* 4H-SiC (space group #186), Li atom occupying a Si lattice site, 4H polytype, quasicubic silicon site, -3 charge state, defect density 1 × 10²⁰ cm⁻³, without phonon-electron scattering, orientational average: HSE06 (partly with r2SCAN force constants) + T-matrix and Boltzmann transport (remark: the same calculation in r2SCAN missed its lab check on dopants that give free carriers; the defect's scattering is probably a little low) lattice thermal conductivity at 300 K (with only the defect's force-constant change) 255 W/(m K)
* a-HfO₂ slab with 6.7 surface OH per nm², reaction O-H* + HfCl4 → O-HfCl3* + HCl at a full inhibitor layer of trimethoxy(propyl)silane (bound by Si(nPr)(OMe)3 + H* → SiC5H13O2* + CH4O; 2.5 per nm²), slab cell with a surface area of 1.19 nm²: rev-vdW-DF2//r2SCAN+rVV10 (remark: not checked against measurements; from a constrained structure, not a true saddle; one patch of a glass that a learned potential made; the true top may be higher) transition-state energy (relative to the separated reactants) 0.80 eV, activation barrier (from the adsorbed state) 1.66 eV, shift of the transition-state energy by the inhibitor (inhibited less uninhibited surface, each at its best site) 2.11 eV
* vanadium–selenium neutral-atom pair in isolation, lowest-energy state found, separate α and β spatial orbitals: scalar-relativistic r2SCAN expectation value of S² (1.2 Å apart) 8.76, expectation value of S² (1.3 Å apart) 3.78, expectation value of S² (1.4 Å apart) 3.78, expectation value of S² (1.5 Å apart) 3.78, expectation value of S² (1.6 Å apart) 3.79, expectation value of S² (1.8 Å apart) 3.83
* amorphous In-Ga-Zn-O (In:Ga:Zn = 4:1:1), H atom (of a hydroxyl; nearest O at 0.992 and 1.80 Å; its O has Zn at 2.02 Å (which has 4 O), In at 2.25 Å (5 O), In at 2.40 Å (5 O)) at interstitial H (charge +1; as a hydroxyl; nearest metals Zn at 2.5 Å, In at 2.6 Å, Ga at 2.6 Å, In at 2.7 Å and In at 3.0 Å): LAK on r2SCAN geometries (remark: such values missed their lab check, which had only other elements; a learned potential made the glass) quadrupole coupling C_Q of ²H 0.215 MHz, field-gradient asymmetry η 0.03
* tetragonal Cu₈BaP₄ (space group #87), r2SCAN-relaxed structure: r2SCAN + Boltzmann transport with a constant mean free path (remark: this method missed its lab check; so anisotropic that a polycrystal's value can lie far from the mean) ordinary weak-field Hall coefficient at 295 K (negative if electron-like) (field along a) 4.12 ×10⁻¹⁰ m³/C, ordinary weak-field Hall coefficient at 295 K (negative if electron-like) (field along c) 2.64 ×10⁻¹⁰ m³/C, ordinary weak-field Hall coefficient at 295 K (negative if electron-like) (averaged over directions) 3.62 ×10⁻¹⁰ m³/C
* gaseous RuCpCl, name: chloro(cyclopentadienyl)ruthenium: ωB97M-V//ωB97X-D3(BJ) (remark: not checked against measurements; a ground state's spin is unsure) adiabatic electron affinity 0.87 eV, anion vertical detachment energy 0.95 eV
* CF2C(O)O adsorbed on Cu(111): rev-vdW-DF2 net Bader charge on the adsorbate -0.98 e, work function change on adsorption (one adsorbate per 0.9 nm²) 0.71 eV, highest harmonic wavenumber of the adsorbate 1440 cm-1
* cluster of 4 Ir atoms on the clean β-Mo₂N(001) surface, unreacted adsorbed state: DFT-PBEsol (remark: the same calculation in r2SCAN+rVV10 missed its lab check; rests on an intact structure that is metastable against reacting with the surface) energy of the heaped or upright form less the flat-lying form 0.65 eV
* Al₀.₇₅Sc₀.₂₅N (wurtzite), Zn content 2.08% and Hf content 2.08% of cation sites, zero stress, one Al₃₄Sc₁₂HfZnN₄₈ special quasirandom structure (SQS): DFT-r2SCAN longitudinal sound speed along c at open circuit 8.98 km/s
* gas-phase dissociative electron attachment e⁻ + Si(nPr)Cl3 → SiCl3 + nPr⁻: CCSD(T)//ωB97X-D3(BJ) (remark: not checked against measurements) thermochemical threshold energy at 0 K 3.96 eV
* cubic Nb (space group #229), isolated [111] nanowire with a diameter of 0.99 nm, made, 12 atoms/cell, 300 K, I ∥ wire axis: PBEsol + non-self-consistent spin-orbit coupling on rescaled r2SCAN geometries (remark: not checked against measurements; the relaxation wasn't fully converged; functionals differ widely on its moments) ballistic conductance (Fermi level shifted by -0.2 eV) 8.51 G₀, ballistic conductance (Fermi level shifted by -0.1 eV) 12.1 G₀, ballistic conductance (Fermi level shifted by +0.1 eV) 9.21 G₀, ballistic conductance (Fermi level shifted by +0.2 eV) 10.4 G₀
* (001) face of silicon (2×1 structure, rest of the surface covered with H), band of the Ge-Si stretch of SiH2 bonded to Cl and Ge (one mode per cell) at the reacting site after the step SiH2Cl2(g) → SiH2Cl* + Cl* (at neighbouring atoms of two dimers in one row (bare Ge and bare Ge)), A_cell = 2.4 nm²: DFT-PBEsol (remark: the product may have lower forms) mean length of the stretching bonds 2.384 Å
* N-for-O substitution in amorphous In-Ga oxide with 3 In to every 1 Ga, Fermi level at the conduction band edge, reference states ½N₂ and ½O₂, oxygen site with original nearest neighbors Ga (1.97 Å) and In (2.12, 2.19, 2.32 Å): HISS (remark: a learned potential made the glass; not checked against measurements, and a related check on crystals missed; one site in one model) formation energy (charge +1) 5.94 eV, formation energy (charge -1) 4.38 eV
* TiN(001)/a-HfO₂/TiN(001) stack, interface no. 1: DFT-r2SCAN (remark: one small model of the interface; the same calculation in HSE06 failed its lab check) electron barrier from the Fermi level to the oxide's CBM 1.04 eV
* an isolated pair of neutral Ga and Rh atoms, lowest electronic state found, head-on collision, by centre-of-mass energy: scalar-relativistic MP2 (remark: not checked against measurements) distance of closest approach (at 30 eV) 1.319 Å, distance of closest approach (at 100 eV) 1.082 Å, distance of closest approach (at 300 eV) 0.846 Å
* low-quartz SiO₂ (0001) surface capped with F at 9.7 atoms per nm², etch step (*O)SiF3 + FNO(g) → *ONO + SiF4(g) (FNO breaking the last Si-O back bond; once the site has reacted with 1 HF), 1.44 nm² slab model: HSE06-D3(BJ)//r2SCAN+rVV10 with a CCSD(T) cluster correction (remark: r2SCAN+rVV10 missed its lab check on barriers; a lower path may exist) activation barrier (from the adsorbed state) 1.09 eV, transition-state energy (relative to the separated reactants) 0.94 eV, reverse barrier (from the adsorbed products) 1.25 eV, overall barrier (largest rise from any state to a later one, desorption included) 1.09 eV
* the gas-phase ion-pair formation e⁻ + P(tBu)Cl2 → PCl2⁻ + tBu⁺ + e⁻: ωB97M-V//ωB97X-D3(BJ) (remark: not checked against measurements) thermochemical threshold energy at 0 K 7.78 eV
* amorphous InGaZnO4 of low density (5.53 g/cm³), In atom (bonded to 5 O; 3.46 Å from the defect) at interstitial H (charge -1; as H on metal; nearest metals In at 1.8 Å, In at 2.1 Å, Zn at 2.9 Å, In at 3.4 Å and In at 3.5 Å): HSE06 on r2SCAN geometries (remark: such values missed their lab check, which had only other elements; a learned potential made the glass; usually not the lowest form at this charge) quadrupole coupling C_Q of ¹¹⁵In -139 MHz
* reaction MgH₂(g) + e⁻ → MgH⁺(g) + H⁻(g) + e⁻: CCSD(T)//ωB97X-D3(BJ) (remark: not checked against measurements) thermochemical threshold energy at 0 K 9.19 eV
* antipolar Pbca phase of Hf₀.₅Zr₀.₅O₂ with Y substituted on 6.25% of the cation sites and 1.56% of the O sites vacant for charge compensation, in-plane lattice fixed to the polar phase's (001) plane at -3% biaxial strain, most stable orientation of this phase, one Hf₁₅Zr₁₅Y₂O₆₃ special quasirandom structure: DFT-PBEsol (remark: not checked against measurements) energy relative to the polar Pca21 film -79.8 meV per formula unit
* aluminum–krypton neutral-atom pair in isolation, lowest electronic state identified: scalar-relativistic r2SCAN highest occupied orbital energy (1.1 Å apart) -2.38 eV, highest occupied orbital energy (1.2 Å apart) -2.31 eV, highest occupied orbital energy (1.3 Å apart) -2.31 eV, highest occupied orbital energy (1.4 Å apart) -2.36 eV, highest occupied orbital energy (1.5 Å apart) -2.43 eV, highest occupied orbital energy (1.6 Å apart) -2.51 eV
* In-doped wurtzite AlN with In on 16.7% of cation sites, film orientation (0001), +2% biaxial strain, Al₄₀In₈N₄₈ simulation cell, one quasi-random structure: DFT-r2SCAN (remark: the same calculation in r2SCAN+rVV10 missed its lab check) optical permittivity perpendicular to c 4.65, optical permittivity along c 4.80
* the gas-phase dissociative electron attachment e⁻ + WF5Cl → WF4Cl⁻ + F: ωB97M-V//ωB97X-D3(BJ) (remark: not checked against measurements) thermochemical threshold energy at 0 K 1.85 eV
* CH₂CH* dissociation to C₂H₂* + H* on Si-terminated RhSi(011), a MnP-type structure indexed with b < a < c: optB88-vdW//rev-vdW-DF2 (remark: the same calculation in rev-vdW-DF2 missed its lab check) activation barrier from the adsorbed reactant 1.29 eV
* B2 ZnRh: DFT-r2SCAN lattice constant a 2.986 Å [lab value: a = 3.009 Å (X-ray diffraction)]
* the gas-phase dissociative ionization e⁻ + Hf(SiMe3)Cl3 → HfCl3⁺ + SiMe3 + 2 e⁻: ωB97M-V//ωB97X-D3(BJ) (remark: not checked against measurements) thermochemical threshold energy at 0 K 10.53 eV
* Ti substituting for Sc at the Σ5 (210)[001] symmetric tilt grain boundary in L12 Al3Sc, one solute atom per 1.12 nm²: DFT-PBEsol (remark: not checked against measurements) Rice-Wang change in the work of separation per solute atom (negative if embrittling) (solute at its most stable site on either fracture surface) -0.09 eV
* rutile-type TiO₂–SiO₂ superlattice with (100) interfaces, single-domain P2/m phase at 0 K, repeating sequence of 5 and 1 cation layers, strain clamped at the stress-free state, undistorted rutile axes: DFT (LDA) (remark: the same calculation in r2SCAN+rVV10 missed its lab check; undoped rutile TiO2 comes out much too soft) lowest principal static permittivity 46.4, middle principal static permittivity 75.7, highest principal static permittivity 168
* Al(CH₃)-covered Al/Rh-terminated RhAl(110), lateral cell area: 1.01 nm²: rev-vdW-DF2 work function (5.9 per nm²) 3.98 eV, mean Bader charge per adsorbate (5.9 per nm²) 1.07 e, work function (6.9 per nm²) 3.89 eV, mean Bader charge per adsorbate (6.9 per nm²) 1.07 e, work function (7.9 per nm²) 3.85 eV, mean Bader charge per adsorbate (7.9 per nm²) 1.07 e
* amorphous AlN, one Ar atom, at one cell's bottleneck, in a ring of 6 Al and 6 N atoms, centred 1.91 Å from the nearest atom of the undisturbed glass, closest contact Ar to Al 2.25 Å: r2SCAN on r2SCAN+rVV10 geometries (remark: not checked against measurements; a learned potential made the glass; bonds of the glass change; a lower path may be missing; counted from a lower form of the glass) barrier to diffusion (highest point of the easiest path through the glass, relative to the lowest site) 4.35 eV
* a 2-atom Rh cluster on TiN(111), with a full layer of NH in the places of the next N, unreacted with the surface: DFT-PBEsol (remark: the same calculation in r2SCAN+rVV10 missed its lab check; rests on an intact structure that is metastable against reacting with the surface; an idealized termination; the flat form isn't level) energy of the heaped or upright form less the flat-lying form 0.63 eV
* gaseous AsH2(SiMe3), name: (trimethylsilyl)arsine: ωB97X-D3(BJ) Hirshfeld charge on the As atom -0.04 e, Hirshfeld charge on each lone H on the central As -0.02 e, Hirshfeld charge on the trimethylsilyl ligand 0.07 e